DFT results

| crystal | symmetry | system | method | remark | result | measured |
|---|---|---|---|---|---|---|
| CuAlS2 | #194 | uniaxial [11-20] strain of +2.4% | HSE06 | - | calculated band gap 2.4 eV | unstrained CuAlS2 (chalcopyrite, I-42d): band gap = 3.5 eV |
| ZnSc2In | #47 | - | HSE12s | - | S-wave velocity of the polycrystalline material 2.822 km s⁻¹; θ_D from elastic constants 340.1 K | - |
| TaNbPt2Pd8 | #12 | - | CHGNet 0.3.0 (machine-learned potential) | without LO-TO splitting | ω_max(Γ) 147 cm-1 | - |
| tetragonal SiS2 | #122 | (110) biaxial strain, ε = -0.8% | r2SCAN | - | E_strain 0.632 meV per atom; mean in-plane stress σ_∥ (positive = tensile) -0.515 GPa | - |
| Ga2In2AlN5 | R-3m | - | HSE06 | - | formation energy from the elements -0.1 eV atom⁻¹ | - |
| MgZrIn6 | #123 | - | PBEsol | - | formation energy from the elements -0.1 eV atom⁻¹ | - |
| full-Heusler MnRh2Sb | Fm-3m | - | r2SCAN | - | DOS near E_F (about ±0.2 eV) 0.708 states/eV per atom; average Fermi velocity 3.802 10⁵ m/s; electron spin polarization in an energy window around E_F -35.49 %; max. atomic spin moment m_s 4.161 μ_B | - |
| Sc4IrAg3 | P4/mmm | - | r2SCAN | - | volume per atom 19 Å^3/atom | - |
| ZnHgO2 | #15 | -4.5% (001) biaxial strain, out-of-plane dimension fixed | PBEsol | doubtful | average ε_∞ 7.200; directionally averaged long-wavelength refractive index 2.683 | - |
| Ca2SnS4 | #55 | - | LDA | - | formation energy from the elements -1.6 eV atom⁻¹ | - |
| Mg4Zn4S7Se | P3m1 | - | r2SCAN | - | formation energy from the elements -1.3 eV atom⁻¹ | - |
| A15 V3Si | #223 | uniaxial [110] strain of -1% | PBEsol | - | volume per atom 13 Å^3/atom | unstrained V3Si (Pm-3n): volume = 13.30 Å³/atom (diffraction) |